tetragonal Al5RuW2 (P4/mmm)
functional: PET-MAD-S 1.6 (machine-learned potential)
volume: 14.8 A^3/atom

marcasite-type FeSe2 (Pnnm)
functional: PET-OMAD-S (machine-learned potential)
volume: 15.9 A^3/atom
observed: volume = 16.48 Å³/atom (50 K, diffraction)

wurtzite AlN (P63mc), +3% biaxial strain in the (0001) plane
functional: MEAM (force field)
volume: 10.7 A^3/atom
observed: unstrained AlN (P63mc): volume = 10.43 Å³/atom (diffraction)

trigonal PtRb2C2 (P-3m1)
functional: SevenNet-l3i5+D3(BJ) (machine-learned potential)
volume: 26.1 A^3/atom
observed: volume = 26.08 Å³/atom (diffraction)

ε-zirconium dihydride (I4/mmm), -2.4% uniaxial strain along [100]
functional: PET-OMAD-S (machine-learned potential)
volume: 8.9 A^3/atom
observed: unstrained ZrH2 (I4/mmm): volume = 9.09 Å³/atom (diffraction)

tetragonal Al2GaBN4 (I-42m)
functional: PBEsol
volume: 9.4 A^3/atom

trigonal AlCuNi (P3m1)
functional: MACE-MPA-0 (machine-learned potential)
volume: 12.4 A^3/atom

tetragonal Rh2CaSi2 (I4/mmm)
functional: PBEsol
volume: 16.3 A^3/atom

3C-silicon carbide (F-43m)
functional: LDA
volume: 10.1 A^3/atom
observed: volume = 10.35 Å³/atom (diffraction)

antiperovskite InSc3C
functional: PET-OMAD-S (machine-learned potential)
volume: 18.3 A^3/atom

tetragonal Ni2LaP2 (I4/mmm)
functional: LDA
volume: 14.6 A^3/atom
observed: volume = 15.47 Å³/atom (diffraction)

cubic diamond (carbon), at 4 GPa
functional: LCBOP (force field)
volume: 5.6 A^3/atom
observed: C (Fd-3m) at ambient pressure: volume = 5.67 Å³/atom (283 K, diffraction)

rutile ruthenium(IV) oxide, +2.25% uniaxial strain along [110]
functional: PBEsol
volume: 10.4 A^3/atom
observed: unstrained RuO2 (P42/mnm): volume = 10.45 Å³/atom (diffraction)

Ta2MoN3 (P-6m2)
functional: r2SCAN
volume: 10.6 A^3/atom

C15 Zn2Zr, -2% uniaxial strain along [001]
functional: r2SCAN
volume: 16.3 A^3/atom
observed: unstrained Zn2Zr (Fd-3m): volume = 16.86 Å³/atom (diffraction)

cubic KTO
functional: PET-OMAD-S (machine-learned potential)
volume: 12.7 A^3/atom
observed: volume = 12.69 Å³/atom (298 K, diffraction)